r2SCAN+rVV10 gives NaBiIn2Cl6 (No. 14) a cell volume per atom of 28.4 Å³ per atom.
r2SCAN+rVV10 predicts that CsAsP2Se7 (No. 5) has a cell volume per atom of 29.1 Å³ per atom.
DFT (r2SCAN) gives CrHfN (No. 129) a cell volume per atom of 12.2 Å³ per atom.
r2SCAN+rVV10 predicts that Nb4Te17I4 (C2/c) has a cell volume per atom of 34.6 Å³ per atom.
r2SCAN+rVV10 predicts that W3Te2S4 (No. 156) has a cell volume per atom of 21.0 Å³ per atom.
Experiment gives GdRh5 (P6/mmm) a volume of 16.60 Å³/atom (diffraction). DFT (r2SCAN) predicts that GdRh5 (P6/mmm) has a cell volume per atom of 16.7 Å³ per atom.
DFT (r2SCAN) predicts that Ce2Ni4GeSi3 (P-4m2) has a cell volume per atom of 15.5 Å³ per atom.
DFT (r2SCAN) gives Zr2TaCo2 (No. 71) a cell volume per atom of 16.9 Å³ per atom.
r2SCAN+U+rVV10 predicts that RbCuVCl6 (C2) has a cell volume per atom of 27.2 Å³ per atom.
DFT (r2SCAN) gives Fe2NiAu (No. 99) a cell volume per atom of 13.1 Å³ per atom.
DFT (r2SCAN) predicts that Pd2Pt9Ag (No. 123) has a cell volume per atom of 15.3 Å³ per atom.
In experiments on CeRhGe (Pnma), the volume is 19.69 Å³/atom (diffraction). DFT (r2SCAN) gives CeRhGe (No. 62) a cell volume per atom of 19.8 Å³ per atom.
DFT (r2SCAN) gives CrFe3Pd12 (No. 123) a cell volume per atom of 14.5 Å³ per atom.
DFT (r2SCAN) gives Y3CoGa5 (No. 189) a cell volume per atom of 19.1 Å³ per atom.
r2SCAN+rVV10 predicts that Nb2F13 (P-1) has a cell volume per atom of 13.4 Å³ per atom.
DFT (r2SCAN) predicts that Ag2HgIrF8 (No. 10) has a cell volume per atom of 15.3 Å³ per atom.